Computed values

## LaTa2N4 [Cmcm]
r²SCAN results
volume: 12.4 Å³ per atom

## intermetallic Zr3ZnGa3 [C2/m, #12]
r²SCAN results
volume: 18.3 Å³ per atom

## Bi2YO4Cl [P4/mmm, #123]
r²SCAN results
volume: 16.8 Å³ per atom
experiment: volume = 16.46 Å³/atom (diffraction)

## BaCu2ZnSe3 (barium copper zinc selenide) [P42/mmc, #131]
r²SCAN+rVV10 results
volume: 22.9 Å³ per atom

## Heusler AlTiZr2
r²SCAN results
volume: 20.1 Å³ per atom

## intermetallic Th5Pd2 [C2/c, #15]
r²SCAN results
volume: 28.7 Å³ per atom

## intermetallic Ti4Fe [I4/m, #87]
r²SCAN results
volume: 15.5 Å³ per atom

## hexagonal Al4SiC4
r²SCAN results
volume: 11.2 Å³ per atom
experiment: volume = 11.20 Å³/atom (298 K, diffraction)

## Y16Al15CrO48 [P-1]
r²SCAN0 results
volume: 10.1 Å³ per atom

## ordered SiSe0.5S0.5 [Pmc21, #26]
r²SCAN+D4 results
volume: 20.6 Å³ per atom

## PbZn16Si16Sb31 [C2, #5]
HSEsol results
volume: 26.9 Å³ per atom

## intermetallic Mg6Ni [P-1, #2]
r²SCAN results
volume: 19.5 Å³ per atom

## MoMnB2 [Amm2]
r²SCAN results
volume: 9.6 Å³ per atom

## intermetallic Y5Cu2Bi [I4/mcm, #140]
r²SCAN results
volume: 25.9 Å³ per atom

## Mn2YGeC [Cmcm, #63]
r²SCAN results
volume: 15.0 Å³ per atom

## Zn16PoO15 [Cm, #8]
B3LYP results
volume: 13.1 Å³ per atom

## neodymium chromite [Pnma, #62]
HSE results
volume: 11.4 Å³ per atom
experiment: volume = 11.43 Å³/atom (diffraction)

## Sc4SbTe4 [I4/m, #87]
r²SCAN+rVV10 results
volume: 27.5 Å³ per atom

## Mn2Pt5Ge (manganese platinum germanide) [Cmmm, #65]
r²SCAN results
volume: 15.0 Å³ per atom

## Pt2AlTe6 (platinum aluminum telluride) [P-31m, #162]
r²SCAN+D4 results
volume: 26.6 Å³ per atom

## hafnium trisulfide [P21/m, #11]
HSE06+D3 results
volume: 19.6 Å³ per atom

## ZrTaTe4 [P-3m1]
r²SCAN+rVV10 results
volume: 29.0 Å³ per atom

## intermetallic Gd3Pt4Zn4 [Immm, #71]
r²SCAN results
volume: 19.1 Å³ per atom

## LiAgGa2S4 (lithium silver gallium sulfide) [Pc, #7]
r²SCAN results
volume: 20.8 Å³ per atom

## ordered W0.875Mo0.125Se2 [P-6m2, #187]
r²SCAN+rVV10 results
volume: 20.7 Å³ per atom

## Ra3SiO5 [I4/mcm]
r²SCAN results
volume: 18.1 Å³ per atom

## Rh2Te3 (rhodium telluride) [R-3c, #167]
r²SCAN results
volume: 23.2 Å³ per atom

## Dy2Er3S7 (dysprosium erbium sulfide) [C2/m, #12]
r²SCAN results
volume: 22.3 Å³ per atom

## Mg2HgF6 (magnesium mercury fluoride) [P-31m, #162]
r²SCAN+rVV10 results
volume: 12.5 Å³ per atom

## Mg6Pb2Si (magnesium lead silicide) [Immm, #71]
r²SCAN results
volume: 24.7 Å³ per atom

## intermetallic IrCuGa2 [Fm-3m, #225]
r²SCAN results
volume: 13.7 Å³ per atom

## Hf8Cr8Ag7NaS32 [Fmm2, #42]
r²SCAN results
volume: 20.5 Å³ per atom